Simulation summary

1. AlAsB3N3 in Cm: HISS (remark: without LO-TO splitting) highest-frequency Γ mode without LO–TO splitting 1039 cm⁻¹
2. CuNi2PdSc4 in R-3m: r2SCAN+rVV10 N(E) within ~0.2 eV of EF 0.610 states/eV per atom
3. Al2Co3V in P4/mmm, ε_[001] = -2.4%, uniaxial: PBEsol+SOC N(E) within ~0.2 eV of EF 0.828 states/eV per atom, maximum site-projected spin moment 0.641 Bohr magnetons, maximum absolute m_orb over all atomic sites 0.019 Bohr magnetons
4. K2PdS2 in Immm: DFT-r2SCAN (remark: without LO-TO splitting) highest-frequency Γ mode without LO–TO splitting 321 cm⁻¹
5. AlBrI2 in P-1: HSE06+D3 calculated band-gap energy 4.25 eV
6. In2N4ScY in Pm: MGGAC calculated band-gap energy 1.41 eV
7. cubic yttria: LC-ωPBE+SOC (remark: without LO-TO splitting) highest-frequency Γ mode without LO–TO splitting 606 cm⁻¹ [measured: highest zone-centre phonon 592 cm⁻¹ (powder, Raman)]
8. O7Pb2SnZr in C2: DFT-r2SCAN heat of formation -1.68 eV per atom
9. F4La2S2Sr in I4/mmm, (001) biaxial strain, ε = +1%: GW (G0W0 from HSE06) calculated direct gap Eg,dir 3.715 eV
10. In3Al2N2P3 in R3m, +2.4% uniaxial strain along [1-100]: optB86b-vdW energy relative to the unstrained structure 3.498 meV atom⁻¹, longitudinal stress in uniaxial tension (+) or compression (−) 2.517 GPa
11. cesium tribromide in R-3m: vdW-DF3-opt1 cell volume per atom 35.0 Å^3/atom
12. LiAg3 in Pm-3m: rev-vdW-DF2 (remark: without LO-TO splitting) highest-frequency Γ mode without LO–TO splitting 296 cm⁻¹